Calculated properties

formula; method; bulk modulus [GPa]; measured
rock-salt BaO; DFT-r2SCAN; 76; bulk modulus 75.4 GPa